formula  space group  system  functional  remark  result  measured
B33 HfPt  Cmcm  -  LDA  -  near-Fermi-level density of states (DOS, window half-width ≈ 0.4 eV) 0.498 states/eV per atom  -
Cu2 O3(110) surface  No. 43  3.7 Å film  LDA  -  work function Φ 6.8 eV  -
Al1 In4 N5  No. 8  neutral vacancy on the nitrogen sublattice (VN) (site 5 of 5), 30-atom cell, from the pure elements  PBEsol+D3  doubtful: it includes the strain energy of another functional's geometry  E_form 2.7 eV  -
Ag1 Au2 Zn1(110) surface  No. 123  10.4 Å film  rVV10  doubtful  near-Fermi-level density of states (DOS, window half-width ≈ 0.2 eV) 0.230 states/eV per atom  -
Hg1 Mg1 Te2(110) surface  No. 122  6.8 Å film  r2SCAN+D3(BJ)  -  surface energy σ 0.4 J m⁻²  -
B1 C1 Pd1 Y1  No. 129  neutral boron-on-carbon antisite defect (BC), 32-atom cell  GGA-PBEsol  -  near-Fermi-level density of states (DOS, window half-width ≈ 0.4 eV) 0.230 states/eV per atom  -
bcc Sr(111) surface  -  13.5 Å film  r²SCAN  -  near-Fermi-level density of states (DOS, window half-width ≈ 0.2 eV) 1.541 states/eV per atom  -
Bi1 Sc1 Te3  No. 160  nanosheet, 1 layer  rev-vdW-DF2  -  computed VBM–CBM gap 0.6 eV  -
Ti2 Zn1 Zr3(110) surface  No. 123  6.4 Å film  r²SCAN  -  avg. NN distance rNN 2.867 Å; z_max − z_min of the slab's atomic positions 4.470 Å; separation of the closest pair of atoms 2.820 Å  -
V5Se4  I4/m  Sb substituting for V (12-fold site), 1 in 15  r²SCAN  -  near-Fermi-level density of states (DOS, window half-width ≈ 0.4 eV) 0.655 states/eV per atom  -
In1 N8 Sc6 Y1  No. 123  neutral indium-on-scandium antisite defect (InSc) (site 2 of 3), 32-atom cell  HSE  -  computed gap between the highest occupied and lowest unoccupied levels 1.311 eV  -
Ni6 W7  No. 166  -  PET-OMat-S (machine-learned potential)  -  C44 86.83 GPa; Poisson's ratio from the Hill-averaged bulk and shear moduli 0.339; speed of sound (longitudinal, polycrystalline) 4.936 km s⁻¹; polycrystalline transverse sound velocity 2.437 km s⁻¹; Debye temperature (elastic) 342.5 K  -
Cd4 Te5 Zn1(100) surface  No. 82  5.1 Å film  HSE  -  surface energy σ 0.4 J m⁻²  -
CrPd4  I4/m  (110) surface, 4.3 Å film  HSE  not the ground state; doubtful: it includes the strain energy of another functional's geometry  surface energy σ 1.5 J m⁻²  -
Cu1 Rb5 Sb2  No. 166  -  SG4  -  computed max. energy gap near EF 0.682 eV; computed gap between the highest occupied and lowest unoccupied levels 0.682 eV  -
Zr2VMnGe2  P-4m2  (001) surface, 7.1 Å film  PET-OMat-S (machine-learned potential)  -  surface energy σ 1.5 J m⁻²  -
Ge1 Te1(100) surface  No. 83  11.1 Å film  vdW-DF3-opt2  -  valence band maximum below the vacuum level 4.7 eV  -
H2 I1 Na3  No. 71  -  GGA-PBEsol  -  cell volume per atom 20 Å^3/atom  -
O1 Pb2 Ti6  No. 164  -  LDA  -  near-Fermi-level density of states (DOS, window half-width ≈ 0.4 eV) 1.092 states/eV per atom  -
Hf2 Se3 Te3  No. 6  -  BEEF-vdW  -  cell volume per atom 28 Å^3/atom  -
Ca1 Ir1 O6 Sr3  No. 167  fluorine replacing oxygen (FO), 1 in 24  MS0  -  total spin moment per cell 3 Bohr magnetons; largest single-site spin moment (m_max) 0.603 Bohr magnetons  -
C1 Nb1 V1  No. 156  phosphorus replacing carbon (P_C) (next to 6 V), 1 in 12  GGA-PBEsol  -  ΔE_sub 0.7 eV  -
InGa5Sb6  P2  Si substituting for Sb (next to 3 Ga and 1 In), 1 in 12  r²SCAN  -  cell parameter a 6.163 Å; unit-cell parameter b 6.134 Å; c-axis length 9.743 Å; mean dopant–neighbour distance over the 4 closest atoms 2.466 Å; relative change in mean atomic volume -2.424 %  -
Co1 Cu1(10-11) surface  No. 166  8.5 Å film  HSE  doubtful: the cells may be in different spin or electronic states, so their differences needn't come from the stated change  net spin moment 1.0 μ_B/atom  -
Co2 Fe5 Mn1  No. 35  -  MACE-MPA-0 (machine-learned potential)  without LO-TO splitting  ω_max(Γ) 262 cm-1  -
Al1 Au2 Zr1  No. 194  -  r²SCAN  -  cell volume per atom 18 Å^3/atom  -
Nb1 Se8 W3  No. 44  antimony replacing tungsten (SbW) (site 1 of 2), 1 in 6  r2SCAN-L  doubtful: it includes the strain energy of another functional's geometry  ΔE_sub 3.3 eV  -
Ba1 Bi2 O6(10-11) surface  No. 162  3.7 Å film  GGA-PBEsol  -  surface energy σ 0.7 J m⁻²  -
In2 Te1(100) surface  No. 63  6.5 Å film  GGA-PBEsol  -  surface energy σ 0.3 J m⁻²  -
Au1 Nb1 Rh1(110) surface  No. 107  7.1 Å film  WC  -  near-Fermi-level density of states (DOS, window half-width ≈ 0.2 eV) 0.780 states/eV per atom  -
Fe1 La2 Li1 O6  No. 148  phosphorus replacing lithium (PLi), 1 in 4  mBEEF  not the ground state; doubtful: it includes the strain energy of another functional's geometry  ΔE_sub -2.8 eV  -
α-MoO3  -  selenium replacing oxygen (SeO) (site 3 of 3), 4.17% Se  r2SCAN+rVV10  doubtful: the cells may differ in a second way, such as a distortion that only some of them made, so their differences needn't come from the stated change  computed max. energy gap near EF 1.083 eV; computed gap between the highest occupied and lowest unoccupied levels 1.083 eV  undoped MoO3 (orthorhombic layered, Pnma): band gap 3.0 eV